DFT results

We ran DFT-PBEsol on tetragonal Al2CuTi (space group #123) and found that its computed E_g is 0.00 eV.
When the (001) surface of galena (PbS) (space group #225) (6.0 Å thin film) is calculated with DFT-PBE, the computed E_g is 1.74 eV. In the lab, bulk PbS (Fm-3m) shows a band gap of 0.41 eV (direct).
When the (0001) surface of hexagonal HfNi3 (space group #194) (8.6 Å thin film) is calculated with DFT (r2SCAN), the computed E_g is 0.00 eV.
When the (11-20) surface of trigonal ordered PbS0.5Se0.5 (space group #156) (10.1 Å thin film) is calculated with WC, the computed E_g is 1.40 eV. Experiment gives bulk PbS0.5Se0.5 (alloy, Fm-3m) a band gap of 0.33 eV (300 K).
When α-GaLiO2 (space group #166) is calculated with PBE0@PBE, the computed E_g is 6.15 eV. Experimentally, GaLiO2 (orthorhombic, Pna21) has a band gap of 5.6 eV.
We ran HSEsol on an isolated sheet of trigonal AlBiS3 (space group #156) (number of layers: 2) and found that its computed E_g is 1.11 eV.
We ran DFT-PBEsol on the (110) surface of tetragonal AlC2Zr (space group #123) (9.1 Å thin film) and found that its computed E_g is 0.00 eV.
We ran DFT (LDA) on rhombohedral MoS2 and found that its computed E_g is 0.71 eV.
We ran LDA+U on CrOCl (space group Pmmn) and found that its computed E_g is 1.11 eV. In the lab, CrOCl (Pmmn) shows a band gap of 2.8 eV (bulk).
We ran r2SCAN+D3(BJ) on a sheet of HfSnSe4 (space group P2/m) (1 layer) and found that its computed E_g is 0.00 eV.
When trigonal ordered Ga0.5Al0.5BN2 (space group #156) is calculated with HSE06@PBE, the computed E_g is 4.90 eV.
We ran hybrid DFT (HSE06) on ScInGeSiO7 (space group P1) and found that its computed E_g is 5.17 eV.